| Crystal | Symmetry | System | Functional | Remark | Formation energy [eV atom⁻¹] | experimental value |
|---|---|---|---|---|---|---|
| hexagonal ScBN2 | P-62m | - | PET-MAD-S 1.6 (machine-learned potential) | doubtful: it includes the strain energy of another functional's geometry | -1.00 | - |
| B1-MoN | - | - | DFT-PBE | - | -0.07 | MoN (phase not stated): formation enthalpy -17 kcal/mol |
| tetragonal Na2LaNdO4 | I-4m2 | - | DFT-PBEsol | doubtful: the run may have ended in a false, metastable or unconverged electronic or spin state | -2.69 | - |
| hexagonal AlSb | P6_3/mmc | - | PET-MAD-S 1.6 (machine-learned potential) | - | 0.02 | AlSb (sphalerite, F-43m): formation enthalpy -12.44 kcal/mol (298 K, extrapolated from 800 K with constant ΔCp, solid-electrolyte emf) |
| rhombohedral Cs6OCl4 | R-3c | - | DFT (LDA) | - | -2.12 | - |
| hexagonal SrSnSe3 | P6_3/mmc | - | MACE-MPA-0 (machine-learned potential) | - | -0.85 | - |
| rhombohedral GaIn3O6 | R3 | - | DFT-PBEsol | - | -1.72 | - |
| rhombohedral In2AlGaS6 | R3 | - | DFT-r2SCAN | doubtful: it includes the strain energy of another functional's geometry | -0.81 | - |
| tetragonal Ba2GeMoO6 | P4/mmm | - | DFT-PBE | - | -2.22 | - |
| monoclinic InAl3S6 | Cm | - | DFT (LDA) | doubtful: it includes the strain energy of another functional's geometry | -1.07 | - |
| cubic Li2AuBi | Fm-3m | - | DFT-PBE | - | -0.44 | - |
| hexagonal InBN2 | P-6m2 | - | rVV10 | - | 1.16 | - |
| orthorhombic TaNb2C3 | Cmmm | - | DFT-PBE | doubtful: it includes the strain energy of another functional's geometry | -0.63 | - |
| hexagonal NdFeAuSi3 | P-6m2 | - | MACE-MPA-0 (machine-learned potential) | - | -0.30 | - |
| trigonal GaAlSb2 | P3m1 | - | RPBE | - | -0.19 | - |
| orthorhombic SnGeO4 | P2_12_12 | - | DFT-PBE | - | -1.56 | - |
| Li6Fe2Zn5 | I-43m | - | DFT-PBE | - | -0.08 | - |
| orthorhombic tridymite (SiO2) | C222_1 | - | DFT-PBE | - | -2.78 | SiO2 (P3221): formation enthalpy -910.6 kJ/mol (298.15 K, CODATA key value) |
| orthorhombic RbNa5S6 | Amm2 | - | DFT (LDA) | - | -0.91 | - |
| monoclinic Ga2AlP3 | Cc | - | DFT-PBEsol | - | -0.46 | - |
| hexagonal Y4As2Se3 | P-6m2 | - | MACE-MPA-0+D3(BJ) (machine-learned potential) | - | -1.39 | - |
| monoclinic InTl4AlSb6 | Cm | - | PET-OMAD-S (machine-learned potential) | - | 0.09 | - |
| InCuNiSn | Pmn21 | - | DFT-PBE | - | 0.06 | - |
| monoclinic ScYAl2N4 | P2/m | - | DFT-PBEsol | - | -1.51 | - |
| SnMoSe3Te | - | two-dimensional structure | DFT-PBEsol | - | -0.17 | - |
| orthorhombic Cs2Ag3CrO4 | Ibam | - | PBE+U | - | -1.02 | - |
| trigonal GeSi3O8 | P312 | P312 order with 38% unlike pairs | TPSS | doubtful: it includes the strain energy of another functional's geometry | -2.58 | - |
| monoclinic Ti3IrSi4 | Pm | - | DFT (LDA) | - | -0.72 | - |
| orthorhombic CdHgSeTe | Pmm2 | - | PBE+D3 | doubtful: it includes the strain energy of another functional's geometry | -0.32 | - |
| KTa3O8 | Pmmn | - | DFT-PBEsol | - | -2.82 | - |
| rhombohedral ScAlN2 | R-3m | - | DFT (LDA) | - | -1.96 | - |
| tetragonal Er4Co3Ga8Sn8 | P4/mmm | - | DFT-PBE | - | -0.30 | - |